Computed values

crystal  space group  system  theory  V/N [Å^3/atom]  measured
B1 SrO  -  -  HSE06  17  volume 17.01 Å³/atom (diffraction)
Pb3Be3S2Se4  Cm  +1.5% uniaxial strain along [010]  PBEsol  24  -
NbCo4Al3  I4/mmm  -2% biaxial strain in the (001) plane  PBEsol  12  -
SrMg6Al2  P4/mmm, no. 123  -  PET-OMAD-S (machine-learned potential)  24  -
CsNaLaRuO6  F-43m, no. 216  -  r²SCAN  16  -
Zr3VC2P2  P-3m1, no. 164  -  HSEsol  14  -
NaV2S2O  P4/mmm, no. 123  -  r2SCAN+D3(BJ)-ATM  17  -
Li8Pb  I4/mmm  -  vdW-DF-C09  20  -
Y2AuAg3  P4mm, no. 99  -  TM  21  -
TaSn3SSe7  P3m1  -  HSE06+D3(BJ)  23  -
CsCuCoS2  I-4m2, no. 119  under uniaxial strain of +4.5% in the [001] direction  MACE-MPA-0 (machine-learned potential)  22  -
Zr2Sn  P63/mmc, no. 194  -  r²SCAN  22  -
Ni2In-type SrF2  P63/mmc, no. 194  P = 12 GPa  LDA  12  SrF2 (Fm-3m) at ambient pressure: volume 15.54 Å³/atom (diffraction)
Pb3CdBi  P21/m, no. 11  -  BEEF-vdW  32  -
Li3MgIn4  P-4m2, no. 115  -  r²SCAN  21  -
TiAu4  Pnma, no. 62  +1.5% (001) biaxial strain  EAM (force field)  18  -
C8H6O4S2W  P-1, no. 2  P = 1 GPa  HSE06+D3  13  C8H6O4S2W (P-1) at ambient pressure: volume 13.60 Å³/atom (100 K, diffraction)
La2Pd3CuAl4  P-4m2, no. 115  -  PET-OMAD-S (machine-learned potential)  19  -
Ti4C2PSe  P-6m2  -  HSE06  13  -
Cd5SeTe4  I-4m2, no. 119  -  SevenNet-l3i5 (machine-learned potential)  35  -
In2W3O12  Pbcn, no. 60  -1.5% (001) biaxial strain  HSE06  19  unstrained In2W3O12 (Pbcn): volume 18.38 Å³/atom (diffraction)
Mo4Mn5CrCo2  C2/m, no. 12  -  r²SCAN  12  -
Ni3Te4  R-3m  at 10 GPa  PET-OMAD-S (machine-learned potential)  18  -
Ta2W5  R-3m, no. 166  -  optB88-vdW  17  -